Simulation summary

formula  symmetry  theory  result
LuLiCs₂Cl₆  #225  PBEsol ΔSCF, scaled to measurement  est. first 4f-to-5d transition energy of Ce(III) in absorption 3.60 eV
TcPdCl₆  #2  r2SCAN+rVV10  largest atom-resolved magnetic moment 1.84 Bohr magnetons; spontaneous magnetization 0.00 T; energy change from FM to the most stable non-FM ordering -19.9 meV per magnetic atom
TaNdO₄  #62  r2SCAN+rVV10  crystal density 8.02 g/cm^3
NiLa₄NaO₈  #12  r2SCAN+U  ΔEf -3.06 eV atom⁻¹